Simulation summary

Zr4SiC3 (P63/mmc), (10-12) surface; r²SCAN; work function 3.4 eV
Sc4NiSi8 (Pmm2); r²SCAN; shear modulus 77 GPa; Young's modulus 184 GPa
K₃YRh₂Te₆ (C2/m, #12); HSE; calculated least direct gap 1.43 eV; calculated band gap with spin-orbit coupling 0.76 eV
Ca₂FeScO₅ (Pmc2₁, #26); r2SCAN+U; energy of formation -3.0 eV per atom
LaScS₃ (Pnma, #62); r²SCAN; volume 23 Å³ per atom
SnIrBr₅ (Pnma, #62), non-spin-polarized; r²SCAN; density 4.62 g/cm³; cohesive energy 3.03 eV/atom
Cu₁₂Hg₅InSn₅BSe₁₈S₆ (P1, #1); r2SCANh; volume 23 Å³ per atom
MgSc₂Te₄ (R3̄m, #166); r2SCAN+rVV10; density 5.12 g/cm³; energy above competing phases 55 meV/atom; cohesive energy 4.16 eV/atom
ScNb3O6 (P6322); r²SCAN; volume 12 Å³ per atom
K₂₄Hg₄BiAsTe₁₀ (R3m, #160); HSE; calculated least direct gap 1.47 eV
CrW2O6 (P42/mnm); r²SCAN; calculated band gap 0.0 eV
AgVMoTeO₈ (P2₁/c, #14); r²SCAN; net moment 0.0 μB per atom
NaMnFeO₄ (P1̄, #2); r2SCAN+U; volume 12 Å³ per atom
AgTaMoS₄ (Pmma, #51); HSE; calculated band gap 0.8 eV
SrMgS₂ (R3̄m, #166); r2SCAN+rVV10; hole mass in the lightest direction 0.36 mₑ; hole mass in the heaviest direction 1.16 mₑ; distance from the holes' edge to the other spin's 0.00 eV; holes' distance to the next band at their edge 0.23 eV
SnGe₂ (P3̄m1, #164), (011̄1) slab; r²SCAN; surface energy 0.8 J/m²
Tl₂Ga₂SiSe₆ (I4/mcm, #140); r2SCAN+rVV10; shear modulus 15 GPa; Young's modulus 37 GPa
Cu₂CdGeSe₃S (Cm, #8), Ni-on-Cu substitution; the study of a defect (r2SCAN, against HSE06's band edges); defect's formation energy in mid-gap, under the growth that favours it 0.74 eV
MnP-type NiSi (Pnma); revTPSS; net moment 0.0 μB per atom
cubic SrTiO₃ (Pm3̄m, #221); r²SCAN; shear modulus 122 GPa; Young's modulus 302 GPa [experiment: shear modulus = 117 GPa (cubic perovskite), Young's modulus = 285 GPa]
LiYH₄ (Pban, #50); r²SCAN; density 2.54 g/cm³; energy above competing phases 90 meV/atom; cohesive energy 3.05 eV/atom
Cu₂NiAl (I4/mmm, #139), (1 1 1) slab, non-spin-polarized; GGA-PBEsol; surface energy 1.9 J/m²
CuFe₂O₄ (P4₁22, #91); r²SCAN; bulk modulus 178 GPa
forsterite (Mg2SiO4) (Pnma); r²SCAN; energy of formation -3.1 eV per atom [experiment: formation enthalpy = -2178 kJ/mol, or -3.225 eV/atom (forsterite, 298 K)]